Mg6Ni2Ag [#164] was studied in DFT (PBEsol), where its volume equals 17.0 Å³ per atom.

Rh4Pd5 [#139] was studied in PET-OMat-S (machine-learned potential), where its volume equals 14.7 Å³ per atom.

Within HSE06 hybrid DFT, Ag2GeS2Te [Cmc21] is found to have a volume of 25.5 Å³ per atom.

Within DFT-LDA, ZrCo4Cu [#216] (parallel spin configuration) is found to have a volume of 11.7 Å³ per atom.

Within rVV10, C6H2F4 [P21/c] (at 8 GPa) is found to have a volume of 8.5 Å³ per atom. Experiment gives C6H2F4 (P21/c) at ambient pressure a volume of 11.81 Å³/atom (173 K, diffraction).

Ta5Nb4 [#69] (uniaxial [010] strain of -0.75%) was studied in HSE06 hybrid DFT, where its volume equals 17.9 Å³ per atom.

V2Co4PtGeSi4 [I4mm] (at 5 GPa) was studied in DFT (PBEsol), where its volume equals 11.3 Å³ per atom.

Pt3S2Se2Te2 [#156] was studied in r2SCAN+D3(BJ), where its volume equals 21.1 Å³ per atom.

Within r2SCAN+rVV10, Ta2MoS4Se2 [#187] is found to have a volume of 20.5 Å³ per atom.

In2Al5P6As [#160] ((11-20) biaxial strain, ε = -0.75%) was studied in HSE06 hybrid DFT, where its volume equals 22.0 Å³ per atom.

Au3Ge [#44] was studied in r2SCAN meta-GGA, where its volume equals 18.5 Å³ per atom.

Within DFT (PBEsol), Pt2Ni3Pb4 [#156] ((0001) biaxial strain, ε = -1.5%) is found to have a volume of 18.3 Å³ per atom.

Within DFT (PBEsol), Sc5HfN5 [C2/m] (at 9 GPa) is found to have a volume of 11.7 Å³ per atom.

CaAgO2 [#123] was studied in r2SCAN-L, where its volume equals 13.1 Å³ per atom.

CsK5P2 [#156] was studied in DFT (PBEsol), where its volume equals 35.5 Å³ per atom.

GdY3Cu2O8 [#38] was studied in r2SCAN meta-GGA, where its volume equals 12.4 Å³ per atom.